DFT results

tetragonal Ruddlesden-Popper Sr3Hf2O7 (I4/mmm) was studied in r²SCAN0, where its net moment equals 0.00 μB/atom.
Within r²SCAN+rVV10, CsScSe2 (R-3m, no. 166) is found to have a net moment of 0.00 μB/atom.
Within r2SCAN meta-GGA, double perovskite Cs2AgInF6 (Fm-3m, no. 225) is found to have a net moment of 0.00 μB/atom.
Within r2SCAN meta-GGA, Fe4Rh (I4/m, no. 87) is found to have a net moment of 2.43 μB/atom. Measurements on Fe0.8Rh0.2 (alloy) find a saturation moment per atom of 2.42 μB.
Ba3FeO4 (P63/m, no. 176) was studied in r²SCAN+U, where its net moment equals 0.50 μB/atom.
Na2Pb2O3 (I213, no. 199) was studied in HSE06 hybrid DFT, where its net moment equals 0.00 μB/atom.
Lu4O4SeS (P2/m, no. 10) was studied in GGA-PBE, where its net moment equals 0.00 μB/atom.
NaBaInP2 (I-4m2, no. 119) was studied in HSEsol, where its net moment equals 0.00 μB/atom.
Y2Be2O5 (C2/c, no. 15) was studied in r2SCAN meta-GGA, where its net moment equals 0.00 μB/atom.
YCo4Al (Cmmm, no. 65) was studied in r2SCAN meta-GGA, where its net moment equals 0.00 μB/atom. Measurements on YCo4Al (alloy, P6/mmm) find a saturation moment per atom of 0.7 μB (4 K, magnetisation to 9 T).
Within r2SCAN meta-GGA, BaHg(CO3)2 (P21/c, no. 14) is found to have a net moment of 0.00 μB/atom.
Within r2SCAN meta-GGA, BaZn(CO3)2 (R-3c, no. 167) is found to have a net moment of 0.00 μB/atom.
Sn5Ge2As2Te10 (Cm, no. 8) was studied in r²SCAN+rVV10, where its net moment equals 0.00 μB/atom.
KLuHgTe3 (R3m, no. 160) was studied in r2SCAN meta-GGA, where its net moment equals 0.00 μB/atom.
SrCrMoO7 (C2/m) was studied in r2SCAN meta-GGA, where its net moment equals 0.00 μB/atom.
Within r2SCAN meta-GGA, Be4ReN5 (P21, no. 4) is found to have a net moment of 0.00 μB/atom.
CdF2 (P42/mnm, no. 136) was studied in HSE06 hybrid DFT, where its net moment equals 0.00 μB/atom.
Within r²SCAN+U, La2FeIrO6 (P21/c) is found to have a net moment of 0.00 μB/atom.
Within r²SCAN+rVV10, CsRbCr2Br6 (P4/mmm) is found to have a net moment of 0.80 μB/atom.
Within r²SCAN+U, Na2NiIO6 (C2/c, no. 15) (remark: the magnetic order is undecided) is found to have a net moment of 0.10 μB/atom.
Within r2SCAN meta-GGA, Li4BaTe3 (R-3m, no. 166) is found to have a net moment of 0.00 μB/atom.
Within r2SCAN meta-GGA, Sr2(SeO3)(SeO4) (P21) is found to have a net moment of 0.00 μB/atom.
Within r²SCAN+rVV10, CdFe2S4 (I-4) is found to have a net moment of 0.00 μB/atom.
Within r²SCAN+U, Ra6Ni2O9 (I4/m, no. 87) is found to have a net moment of 0.00 μB/atom.